DFT results

crystal  symmetry  case  functional  remark  highest-frequency Γ mode without LO–TO splitting [1/cm]  measured
LaLuO3  P3m1, no. 156  -  PBEsol  without LO-TO splitting  528  -
Cl6Cs2NaY  Fm-3m, no. 225  at the lattice parameters of Cs2NaLaCl6  PBEsol  without LO-TO splitting  267  unstrained Cl6Cs2NaY (Fm-3m): highest zone-centre phonon 285 cm⁻¹ (Raman spectroscopy)
PtRu9  P-6m2, no. 187  -  PET-MAD-S 1.6 (machine-learned potential)  without LO-TO splitting  250  -
InN5Sc3Y  R3m, no. 160  -  PET-OMat-S (machine-learned potential)  without LO-TO splitting  607  -
hexagonal diamond Si  -  +3.6% biaxial strain parallel to (0001), zero out-of-plane strain  spline MEAM (force field)  without LO-TO splitting  461  unstrained Si (4-layer polytype, P63/mmc): highest zone-centre phonon 516 cm⁻¹ (powder, Raman at room temperature)
HNb  I4/mmm, no. 139  +1.5% biaxial strain parallel to (001), zero out-of-plane strain  r²SCAN  without LO-TO splitting  1707  -
TiAgCu2  Fm-3m  -  PET-OMat-S (machine-learned potential)  without LO-TO splitting  234  -
Ba2H6Os  Fm-3m, no. 225  -  PBEsol  without LO-TO splitting  1861  -